Calculated properties

With N12-SX, we obtain for a (001)-oriented ordered LiTe0.5S1.5 surface in P21/c, no. 14 (7.7 Å thick film) a calculated smallest direct gap of 1.931 eV. When bulk LiTe0.5S1.5 (P21/c) is measured, the optical gap is 1.95 eV (at an unstated temperature, from the optical absorption spectrum).
Calculations on the (100) surface of In4AlPAs4 in I-4m2 (4.2 Å film) with hybrid DFT (HSE06) yield a calculated smallest direct gap of 2.284 eV.
Calculations on a (100)-oriented AuFrSe surface in Cmcm, no. 63 (3.6 Å thick film) with hybrid DFT (HSE06) yield a calculated smallest direct gap of 2.097 eV.
Calculations on Al2CuAsSe2 in I-4m2, no. 119 with DFT (r2SCAN) yield a calculated smallest direct gap of 1.148 eV.
Calculations on ordered Rb0.2K0.8F in C2/m, no. 12 with MS0 yield a calculated smallest direct gap of 6.661 eV.
With DFT (r2SCAN), we obtain for a film, in (010) orientation, of Ga2HgSe2 (thickness ≈ 9 Å, indexed as {11-20} in the underlying hexagonal cell, S substituted for the outermost Se) a calculated smallest direct gap of 1.217 eV.
With hybrid DFT (HSE06), we obtain for a (100)-oriented PtTiSr2O6 surface in I4/m, no. 87 (5.5 Å thick film) a calculated smallest direct gap of 2.176 eV.
Calculations on a film, in (11-20) orientation, of SnIn2SrO6 (roughly 11 angstroms thick, using the ordered phase's crystallographic axes) with HSEsol yield a calculated smallest direct gap of 3.238 eV.